crystal; symmetry; system; method; remark; result; experimental value
Hf3MoN4; P-6m2; in the unit cell of Hf3ZrN4; PBE+SOC; -; density of states within about 0.2 eV of the Fermi energy 0.576 states/eV per atom; -
CdZnSe2; P-4m2; uniaxial strain ε = -3% along [001]; DFT (PBEsol); -; calculated electronic band gap 0.77 eV; unstrained CdZnSe2 (alloy, F-43m): band gap = 2.1 eV (experimental value quoted from Adachi's 2009 compilation)
body-centered cubic lithium; -; (111) in-plane biaxial strain of -2.25%; DFT (PBE); -; "density of states within about 0.2 eV of the Fermi energy 0.479 states/eV per atom; Fermi-surface average of v_F 8.307 10⁵ m/s; orientationally averaged unscreened plasma frequency 6.794 eV; Drude plasma frequency for light polarized in the basal plane 6.837 eV; c-axis Drude plasma frequency 6.707 eV; directionally averaged resistivity–mean free path product 9.199 10⁻¹⁶ Ω m²"; unstrained Li (Im-3m): plasma energy = 6.4 eV (Drude fit to optical data), plasma energy = 6.4 eV (by fitting optical data)
ZnTe (zinc telluride); F-43m; -; revPBE+D3(BJ); -; calculated minimum vertical band gap 1.432 eV; band gap = 2.25 eV (zinc blende)
A15 Nb3Sn; Pm-3n; +1% biaxial strain in the (001) plane; PET-OMAD-S (machine-learned potential); -; "E(ε) − E(0) 2.838 meV/atom; average of the two in-plane principal stresses (tension taken as positive) 2.453 GPa"; -
fcc copper; -; -; r2SCAN meta-GGA; -; "density of states within about 0.2 eV of the Fermi energy 0.285 states/eV per atom; Fermi-surface average of v_F 11.41 10⁵ m/s; orientationally averaged unscreened plasma frequency 9.276 eV; directionally averaged resistivity–mean free path product 6.561 10⁻¹⁶ Ω m²"; plasma energy = 8.8 eV (Drude fit to optical data)
hexagonal gallium nitride; -; (0001) in-plane biaxial strain of -1%; DFT (PBEsol); -; mean atomic volume 11.2 Å3/atom; unstrained GaN (P63mc): volume = 11.52 Å³/atom (diffraction)
SrLa3; Pm-3m; -; DFT (PBEsol); -; "density ρ 5.633 g/cc; mean NN distance 3.746 Å; lattice parameter a 5.297 Å; mean interatomic distance between strontium and its 12 nearest neighbouring atoms 3.746 Å; mean interatomic distance between lanthanum and its 12 nearest neighbouring atoms 3.746 Å"; -
IrPd3; Pm-3m; -; DFT (PBEsol); -; "isotropic aggregate V_P 5.059 km s⁻¹; polycrystalline shear wave velocity 2.563 km s⁻¹; Debye temperature derived from elastic moduli 352.0 K"; -
silver subfluoride (Ag2F); P-3m1; -1% uniaxial strain along [1-100]; MACE-MPA-0 (machine-learned potential); -; "E(ε) − E(0) 0.264 meV/atom; σ_uniaxial (tensile > 0) -0.544 GPa"; -
BaAlGeH; P3m1; at 2 gigapascals; MS2; -; mean atomic volume 20.5 Å3/atom; BaAlGeH (P3m1) at ambient pressure: volume = 21.32 Å³/atom (300 K, diffraction)
geikielite (magnesium titanate); R-3; at 2.5 gigapascals; DFT (PBEsol); -; incompressibility 185 GPa; MgTiO3 (R-3): bulk modulus = 161 GPa (single crystal, high-pressure single-crystal X-ray diffraction)
sudburyite (PdSb); P63/mmc; -; DFT (PBEsol); -; "density ρ 9.400 g/cc; mean NN distance 2.740 Å; lattice parameter a 4.085 Å; c-axis lattice parameter 5.579 Å; average Sb-site bond length (6 nearest neighbors) 2.740 Å"; density = 9.37 g/cm³ (sudburyite), a = 4.077, c = 5.593 Å (powder XRD)
cubic rhenium trioxide; Pm-3m; at 5 gigapascals; DFT (PBE); doubtful; density of states within about 0.2 eV of the Fermi energy 0.213 states/eV per atom; -
beta-cristobalite SiO2; I-42d; +2.25% biaxial strain in the (001) plane; HSE06@PBE; -; calculated electronic band gap 7.58 eV; unstrained SiO2 (amorphous, fused silica): band gap = 9.0 eV (298 K)
B4PN3; Cm; -; DFT (PBE); -; m_e* 0.44 m_e; -
L10 TiGa; -; -; DFT (PBE); -; calculated electronic band gap 0.00 eV; -
Ag; Fm-3m; -2% biaxial strain in the (001) plane; DFT (PBEsol); -; "phonon resistivity ρ_ph perpendicular to c at room temperature 1.589 μΩ cm; ρ_ph(300 K) along c 1.607 μΩ cm; total EPC strength λ 0.119; electronic MFP λ_e (T = 300 K) 53.84 nm"; unstrained Ag (Fm-3m): resistivity = 1.6 μΩ cm (bulk), resistivity = 1.59 μΩ cm (bulk), electron–phonon coupling constant = 0.1 (point-contact (transport-like) lambda, free-electron model, point-contact spectroscopy)
PbSiGe2; P-4m2; -; PET-OMAD-S (machine-learned potential); without LO-TO splitting; ω_max(Γ) 346 cm^-1; -
AuPd2In; P3m1; -; PET-OMat-S (machine-learned potential); -; lowest zone-center optical phonon frequency (negative if imaginary) 49.33 cm^-1; -
TiTa2NbN4; I-4m2; -; DFT (PBE); -; density of states within about 0.2 eV of the Fermi energy 0.452 states/eV per atom; -
NiS (nickel(II) sulfide); P63/mmc; in the unit cell of NiSe; HSEsol; -; net magnetization 1.00 μB per atom; -
GaAlP2; R3m; -; vdW-DF-cx; -; hole conductivity effective mass (directional harmonic mean) 0.267 m_e; -
Ti2CuAl; P4/mmm; -; DFT (PBEsol); -; mean atomic volume 14.7 Å3/atom; -